First-principles data

Within PBE+D3, PbFCl-type BaClF is found to have a B_0 of 45 GPa. In the lab, BaClF (P4/nmm) shows a bulk modulus of 45 GPa (powder, high-pressure X-ray diffraction). Within r2SCAN+rVV10, ErPO4 in I41/amd (remark: the highest of several in any direction) is found to have a Γ-point LO phonon wavenumber of 1197 1/cm. ZrSe3 in P21/m was studied in HSEsol, where its average volume per atom equals 23.8 Å³/atom. Measurements on ZrSe3 (P21/m) find a volume of 23.74 Å³/atom (diffraction). Within BEEF-vdW, spinel ZnCr2S4 in Fd-3m is found to have a magnetic moment per atom of 0.86 Bohr magnetons per atom. Measurements on it find a saturation moment per atom of 0.8571 μB (single crystal, in a saturating field, 1.5 K, pulsed-field magnetisation). BaLa2In2S7 in Pbam was studied in DFT (LDA), where its calculated VBM–CBM gap equals 1.03 eV. Within BEEF-vdW, cementite (Fe3C) in Pnma is found to have a magnetic moment per atom of 1.50 Bohr magnetons per atom. When it is measured, the saturation moment per atom is 1.2 μB (cementite, 291 K, average per Fe atom at 18 C). Within HSEsol, Ni3P in I-4 is found to have a modulus of elasticity in shear (isotropic) of 80.5 GPa, an isotropic Young's modulus of 216 GPa, an effective isotropic Poisson ratio of 0.339, a c11 of 314 GPa, a c12 of 189 GPa and a c13 of 167 GPa. Within revPBE+D3, Ti5Si3 in P63/mcm is found to have an average volume per atom of 14.5 Å³/atom. In experiments on it, the volume is 15.57 Å³/atom (diffraction). vacancy-ordered double perovskite Cs2SnBr6 in Fm-3m (on the r2SCAN+rVV10 structure) was studied in PBE0, where its calculated minimum vertical gap between the valence and conduction bands equals 3.07 eV. B1 CeS was studied in RPBE, where its formation energy from the elements equals -1.98 eV atom⁻¹. As measured, CeS (Fm-3m) has a formation enthalpy of -110.6 kcal/mol, or -2.398 eV/atom (298 K, recalculated from published reaction heats). NaV2O4 in C2/c was studied in r2SCANh, where its calculated minimum vertical gap between the valence and conduction bands equals 1.16 eV. H4B2O4 in P21/c was studied in SCAN, where its a-axis lattice constant equals 7.316 Å, its lattice parameter b equals 7.606 Å, its unit-cell edge length c equals 7.010 Å and its lattice parameter β equals 115.87 deg. Within DFT-PBEsol, Tl3AsSe3 in R3m is found to have a calculated VBM–CBM gap of 0.29 eV. In the lab, it shows a band gap of 1.3 eV. Within r2SCANh, kesterite-type Cu2ZnGeSe4 is found to have a calculated minimum vertical gap between the valence and conduction bands of 1.02 eV. In the lab, it shows a band gap of 1.38 eV (powder, diffuse reflectance). Within rVV10, monazite CePO4 is found to have a local spin moment on Ce of 0.94 μ_B. CoBr2 in P-3m1 was studied in DFT (LDA), where its formation energy from the elements equals -0.23 eV atom⁻¹. When it is measured, the formation enthalpy is -52.8 kcal/mol (298 K).